Calculations on CoCu5Pd3 (space group Imm2) with TASK yield a magnetic moment of 0.3 μB/atom.
With GFN1-xTB (tight binding), we obtain for Mo2SSe3 (space group P3m1) (remark: doubtful: it relaxed to a cell whose proportions differ from the given one's by over 8%) a bulk modulus of 47 GPa.
Calculations on MgZn5Se6 (space group P3m1) (lattice fixed to that of MgZn5S6) with DFT-PBEsol yield a hole mass (harmonic mean over directions) of 0.340 m_e.
Calculations on HfPdNiGa (space group F-43m) with DFT-PBEsol yield a formation energy of -0.6 eV/atom.
With DFT-PBEsol, we obtain for TiNbCo3Al3 (space group Pmm2) a density of states within about 0.2 eV of the Fermi level of 0.801 states/eV per atom, a spin polarisation near the Fermi level of -13.95 % and a largest spin moment on one atom of 0.390 μB.
With r2SCAN+D3(BJ), we obtain for C5H4Br2OS2 (space group C2/c) (at 1 GPa) a lattice constant a of 14.60 Å, a lattice constant b of 7.772 Å, a lattice constant c of 7.103 Å, a density of 2.597 g/cm³, a mean distance to the nearest neighbour of 1.363 Å and a shortest distance from S to its first shell of neighbours of 1.734 Å. When C5H4Br2OS2 (C2/c) is measured, a = 14.903, b = 7.88, c = 7.401 Å (single crystal, 100 K, single-crystal diffraction, on the paper's own axes).
With DFT (LDA), we obtain for BeCu2SiS4 (space group Ama2) a formation energy of -0.7 eV/atom.
Calculations on TlIn4I5 (space group R-3m) with PET-OMat-S (machine-learned potential) yield a volume of 44 Å³/atom.
With hybrid DFT (HSE06), we obtain for Ti5Mo (space group P-3m1) (lattice fixed to that of V5Mo) (remark: doubtful: it relaxed to a cell whose proportions differ from the given one's by over 8%) a calculated band gap of 0.0 eV.
With DFT-PBEsol, we obtain for Sc2Ni2Ge3 (space group Cmcm) ((001)-plane biaxial strain: -1.5%, cell clamped out of plane) a density of states within about 0.4 eV of the Fermi level of 0.446 states/eV per atom, an energy relative to the unstrained cell of 6.649 meV/atom and a mean in-plane stress, positive in tension of -4.784 GPa.
With DFT (r2SCAN), we obtain for Y6Rh2Al5GaGe4 (space group Amm2) a formation energy of -1.0 eV/atom.
With DFT (r2SCAN), we obtain for Mg4SnSe5 (space group R-3m) an electron effective mass of 0.29 m_e.
With hybrid DFT (HSE06), we obtain for HoNi3B2 (space group P6/mmm) (remark: not the ground state) a magnetic moment of 0.8 μB/atom.
With DFT-PBEsol, we obtain for W4GaGeC2 (space group P-6m2) a density of states within about 0.2 eV of the Fermi level of 0.467 states/eV per atom.
Calculations on HfO (space group P-62m) ([11-20] axis strained uniaxially by -1%) with MACE-MPA-0 (machine-learned potential) yield a volume of 13 Å³/atom.
With DFT (r2SCAN), we obtain for Co7Al (space group Fm-3m) a magnetic moment of 1.4 μB/atom.